GGA-PBEsol run on Ba₃TaNbO₈ (R3m) finished: density = 6.022 g/cm³, mean distance to the nearest neighbour = 2.031 Å, lattice constant a = 6.034 Å, lattice constant c = 21.35 Å, mean distance from Nb to its 4 nearest neighbours = 1.848 Å, mean distance from Ta to its 4 nearest neighbours = 1.856 Å
PBE+D3 run on 4H-PbI₂ (P6₃mc), point defect Bi_Pb, 1 out of 8 (remark: doubtful: it includes the strain energy of another functional's geometry) finished: substitution energy = 1.9 eV
r²SCAN run on Zr₂CN(112̄0) slab (R3̄m), t_film = 9.8 Å finished: mean distance to the nearest neighbour = 2.226 Å, distance between the film's outermost nuclei = 8.155 Å, shortest distance between two atoms = 2.169 Å
DFT-LDA run on LiInSnO₄ (Pmc2₁), point defect V_Li⁰, calculated in a cell of 28 atoms finished: calculated widest gap near the Fermi level = 1.490 eV, calculated gap between filled and empty levels = 0.000 eV
GGA-PBE run on Ti, slab cut parallel to the (112̄0) plane, thickness ≈ 9 Å, Ta substituted for the outermost Ti finished: density of states within about 0.2 eV of the Fermi level = 1.574 states/eV per atom
GGA-PBEsol run on orthorhombic NiGe finished: volume = 13 Å³/atom; vs measured: volume 13.40 Å³/atom (diffraction)
PBE+D3(BJ) run on SiS₂ (P2₁/c), nanosheet, 1-layer finished: mean electron mass = 0.49 m_e
DFT-LDA run on orthorhombic PdS₂ (remark: doubtful: it includes the strain energy of another functional's geometry) finished: energy of formation = -0.4 eV/atom; vs measured: formation enthalpy -18.7 kcal/mol (298 K)